We ran DFT (LDA) on PtSbS (space group P213) (under 6 GPa) and found that its calculated E_gap is 0.00 eV. Experiment gives PtSbS (P213) at ambient pressure a band gap of 0 eV (a metal, no gap).

We ran AM05 on Cs2Ba2PAs (space group P4mm) and found that its cell volume per atom is 43.2 Å³ per atom.

We ran optB88-vdW on Ti2TaSn (space group P42/mmc) and found that its mean density of states in a window of roughly ±0.2 eV centred on EF is 1.662 states/eV per atom.

We ran DFT (PBEsol) on Ti4Zr4CN (space group C2/m) and found that its D_calc is 5.960 g/cm³, its nearest-neighbor distance averaged over all atoms is 2.446 Å, its lattice parameter a is 20.54 Å, its b-axis length is 3.080 Å, its cell parameter along the c axis is 5.195 Å and its lattice parameter β (conventional cell) is 99.06 °.

We ran DFT (r2SCAN) on Y3Pt2Hg3 (space group P-62m) and found that its mean density of states in a window of roughly ±0.2 eV centred on EF is 0.584 states/eV per atom.

We ran HSEsol on CoPtRu2Si5 (space group P3m1) and found that its mean density of states in a window of roughly ±0.2 eV centred on EF is 0.251 states/eV per atom.

When Pd2Sn (space group Cmc21) is calculated with DFT (r2SCAN), the compression modulus is 138 GPa.

We ran HSE06+BSE on Hf2ZrPbO8 (space group P-42m) and found that its power reflection coefficient at 589 nm is 16.46 % and its refractive index n (λ = 589 nm) is 2.365.

We ran SCAN on SnSi2O6 (space group C222) (P2 ordering, 33% unlike pairs) (remark: doubtful: it includes the strain energy of another functional's geometry) and found that its formation energy per atom is -2.49 eV per atom.

When TaMo2S3Se3 (space group Cm) is calculated with PET-MAD-S 1.6 (machine-learned potential) (remark: doubtful: it includes the strain energy of another functional's geometry), the formation energy per atom is -0.96 eV per atom.

We ran vdW-DF-cx on MgSnN2 (space group Cm) (remark: doubtful) and found that its harmonic mean of the directional hole effective masses is 1.370 mₑ.

We ran DFT (PBEsol) on Mg3Zn4Te7 (space group Cm) and found that its lowest optical phonon frequency at Γ (imaginary shown as negative) is 34.40 cm⁻¹.

When In4NSb3 (space group R3m) (at 1.5 GPa) is calculated with DFT (r2SCAN), the relative volume change is -2.911 %.

When MgV2P2O10 (space group C2/m) (+2% uniaxial strain along [010], other dimensions held) is calculated with PET-OMat-S (machine-learned potential), the total energy per atom referenced to zero strain is 3.823 meV/atom and the σ (uniaxial, tension positive) is 4.787 GPa.

When Bi3RuSc2O9 (space group P-3m1) (at the lattice parameters of Bi3RuFe2O9) is calculated with PBEsol+DMFT, the long-time d-shell moment in the paramagnet (maximum over sites) is 0.868 μB and the maximum short-time (τ = 0) d-shell moment is 1.462 μB.

When La2Fe17 (space group R-3m) (+1% biaxial strain in the (0001) plane) is calculated with MACE-MPA-0 (machine-learned potential), the total energy per atom referenced to zero strain is 1.780 meV/atom and the ⟨σ∥⟩ (tension positive) is 1.983 GPa.

When Pd5Al (space group Pmmn) is calculated with PET-OMAD-S (machine-learned potential), the formation energy per atom is -0.45 eV per atom.

When TiMo3 (space group Fm-3m) (ε_biax = +3% in the (111) plane) is calculated with BEEF-vdW, the mean density of states in a window of roughly ±0.2 eV centred on EF is 0.854 states/eV per atom, the mean Fermi velocity ⟨vF⟩ is 5.218 10⁵ m/s, the total energy per atom referenced to zero strain is 23.25 meV/atom and the ⟨σ∥⟩ (tension positive) is 8.300 GPa.

When SnHg3STe3 (space group P3m1) (at the lattice parameters of SnCd3STe3) is calculated with DFT (PBEsol), the mean density of states in a window of roughly ±0.2 eV centred on EF is 0.078 states/eV per atom.

When CrFCl2 (space group Immm) (ε_biax = +2% in the (001) plane) is calculated with hybrid DFT (HSE06) (remark: doubtful: the k-points may have missed a band edge, or a crossing of bands), the electron band mass is 1.14 mₑ.

When Rh2ZnPtBi8 (space group I4/mmm) is calculated with DFT (PBEsol), the cell volume per atom is 25.4 Å³ per atom.

When HfZrTi2Cr2Ru2 (space group P-4m2) is calculated with rVV10, the mean density of states in a window of roughly ±0.2 eV centred on EF is 1.032 states/eV per atom, the spin polarisation in the vicinity of the Fermi level is -54.57 % and the maximum spin magnetic moment on a single atom is 1.426 μB.

When PtRhNi (space group P3m1) is calculated with SevenNet-0 (machine-learned potential), the Voigt–Reuss–Hill shear modulus is 59.11 GPa, the isotropic Young's modulus in the Voigt–Reuss–Hill (VRH) scheme is 163.6 GPa, the C11 is 372.9 GPa, the C12 is 223.0 GPa, the C13 is 150.4 GPa and the C33 is 339.1 GPa.

When Ta2Ru4CoNi (space group P4/mmm) is calculated with CHGNet 0.3.0 (machine-learned potential) (remark: doubtful: it relaxed to a cell whose proportions differ from the given one's by over 8%), the cell volume per atom is 14.2 Å³ per atom.

When Cs2YScSe4 (space group P-3m1) (ε_biax = +3.6% in the (11-20) plane) is calculated with hybrid DFT (HSE06), the calculated E_gap is 2.36 eV.

When HfMgTi2P2 (space group I4mm) is calculated with SevenNet-0 (machine-learned potential), the C44 is 25.03 GPa, the Poisson's ratio νH in the Hill approximation is 0.382, the polycrystalline longitudinal elastic wave velocity vl is 4.936 km/s, the transverse sound velocity vt of the polycrystalline aggregate is 2.160 km/s and the Debye temperature from elastic constants is 287.8 K.

We ran r²SCAN+rVV10 on MnPb3O8 (space group R-3m) and found that its maximum spin magnetic moment on a single atom is 2.977 μB and its median of the optical transition energies is 4.221 eV.

When V2Pt2Se5Te3 (space group P3m1) is calculated with r²SCAN+rVV10, the magnetic moment is 0.20 Bohr magnetons per atom.

We ran DFT (LDA) on 6R-TaSe2 (under 4.5 GPa) and found that its cell volume per atom is 19.0 Å³ per atom. In the lab, TaSe2 (P63/mmc) at ambient pressure shows a volume of 21.67 Å³/atom (diffraction).

We ran DFT (PBEsol) on NaInAsH (space group P63mc) and found that its C13 is 16.90 GPa, its C33 is 28.41 GPa, its C44 is 17.31 GPa, its Poisson's ratio νH in the Hill approximation is 0.234, its polycrystalline longitudinal elastic wave velocity vl is 3.614 km/s and its transverse sound velocity vt of the polycrystalline aggregate is 2.130 km/s.

We ran PET-OMat-S (machine-learned potential) on Sr2TiRuO6 (space group P4/mmm) (P4/mmm ordering, 33% unlike pairs) and found that its cell volume per atom is 12.3 Å³ per atom.

When Hf8FeCoZn2 (space group I4/mmm) is calculated with mBEEF, the magnetic moment is 0.13 Bohr magnetons per atom.